DFT results

wolframite-type zinc tungstate | HSE06 | lattice constant a: 4.696 Å | unit cell dimension b: 5.748 Å | lattice parameter c: 4.910 Å; vs observed: a = 4.689 Å (single crystal, 293 K, single-crystal X-ray diffraction, on the paper's own axes)
Cd4Hg3Te7 (Cm), sulfur replacing tellurium (STe) (site 1 of 7), substitution level 1/21 | r2SCAN | lattice constant a: 8.002 Å | unit cell dimension b: 4.620 Å | lattice parameter c: 26.51 Å | average distance from the impurity site to the 4 nearest atoms: 2.607 Å | volume change per atom: -1.487 %
Be2SnSiAs4 (I-4), copper replacing beryllium (CuBe) (site 2 of 2), substitution level 1/10 | r2SCAN | lattice constant a: 5.496 Å | lattice parameter c: 10.96 Å | average distance from the impurity site to the 4 nearest atoms: 2.368 Å | volume change per atom: 0.620 %
InGa5As3Sb3 (Pm) | r2SCAN | lattice constant a: 7.325 Å | unit cell dimension b: 4.225 Å | lattice parameter c: 10.38 Å
V4Pt5Pd (P4/mmm) | r2SCAN | lattice constant a: 2.703 Å | lattice parameter c: 19.51 Å
K2ScSbTe4 (P2/m) | r2SCAN | lattice constant a: 7.678 Å | unit cell dimension b: 4.392 Å | lattice parameter c: 8.521 Å | theoretical density: 4.567 g cm⁻³ | mean nearest-neighbour distance: 3.127 Å | conventional unit-cell parameter β: 107.1 degrees
YSc2Pd4In (R-3m), gadolinium replacing yttrium (GdY), substitution level 1/4 | PBEsol | lattice constant a: 4.681 Å | lattice parameter c: 22.93 Å | average distance from the impurity site to the 8 nearest atoms: 2.880 Å | volume change per atom: 0.191 %
RhNiP (P4/nmm), copper replacing nickel (CuNi), substitution level 1/8 | r2SCAN | lattice constant a: 3.496 Å | lattice parameter c: 5.857 Å | average distance from the impurity site to the 12 nearest atoms: 2.518 Å | volume change per atom: 0.714 %